Within r2SCAN, the (104) surface of SmCrCoSi₂ (P4/nmm, No. 129) is found to have a specific surface energy of 1.77 J/m2.

Cr₃ZnN (P-4m2, No. 115) (double counting: fixed, bands: pbesol, kelvin: 600) was studied in PBEsol+DMFT at 600 K with a fixed double counting, where its minimum of the magnetic-ion character at the VBM and at the CBM (DMFT, 0 if gapless or if the gap is set by a wide band) equals 0.00 %.

Within r2SCAN+rVV10, ZrSnW₂N₆ (P-3, No. 147) is found to have a calculated band gap Eg of 0.00 eV.

Mg₃IrO₅ (Pmn2₁, No. 31) was studied in r2SCAN, where its density equals 6.47 g/cc, its E_compound − E_competing phases equals 77 meV per atom, its cohesive energy equals 5.16 eV per atom and its density of states at the Fermi level equals 0.19 per eV per atom.

Ba₂PdMoTe₄ (P2₁/m, No. 11) was studied in r2SCAN, where its net magnetization equals 0.00 μ_B/atom.

In the lab, YNbO4 (C2/c) shows a band gap of 4.1 eV. Within HSE06, YNbO4 (P2/c) is found to have a calculated band gap Eg of 4.97 eV.

Within r2SCAN+rVV10, AsTeCl (Pnma, No. 62) is found to have a calculated band gap Eg of 0.73 eV.

Within r2SCAN, NaTaWN₄ (Pna2₁, No. 33) is found to have an E_form of -0.78 eV per atom.

Y3MgSn2 (Immm) was studied in r2SCAN (remark: the magnetic order is undecided), where its largest local moment equals 0.07 μB, its magnetization equals 0.03 T, its unsigned degree of spin polarisation at EF equals 38 % and its ferromagnetic stabilization energy relative to the lowest competing magnetic order equals 2 meV per magnetic atom.

NiCoMnMo₄B₇N₇SeS₇Br₃Cl₃ (P3, No. 143) was studied in r2SCAN+rVV10 (remark: the magnetic order is undecided), where its largest local moment equals 4.48 μB, its magnetization equals 0.00 T and its ferromagnetic stabilization energy relative to the lowest competing magnetic order equals -1 meV per magnetic atom.

Pt₂O₂(SeO₃) (P2₁/m, No. 11) was studied in r2SCAN+rVV10, where its E_form equals -0.61 eV per atom.

Within r2SCAN+rVV10, La2Co2S5 (Pnma) is found to have a largest local moment of 2.44 μB, a magnetization of 0.00 T and a ferromagnetic stabilization energy relative to the lowest competing magnetic order of -80 meV per magnetic atom.

Within r2SCAN+rVV10, Sc₂Ge₂SeF₁₃ (P-1, No. 2) is found to have an E_form of -3.16 eV per atom.

RuO₃ (Cmc2₁, No. 36) was studied in r2SCAN+rVV10, where its mean atomic volume equals 11.6 Å^3/atom.

Experimentally, TiPd3 (P63/mmc) has a formation enthalpy of -260 kJ/mol. L12 TiPd₃ was studied in r2SCAN, where its E_form equals -0.65 eV per atom.

Within r2SCAN, La₂AlCr₂N₅ (P2₁/c, No. 14) is found to have a largest local moment of 2.16 μB, a magnetization of 0.00 T, an unsigned degree of spin polarisation at EF of 0.00 % and a ferromagnetic stabilization energy relative to the lowest competing magnetic order of -151 meV per magnetic atom.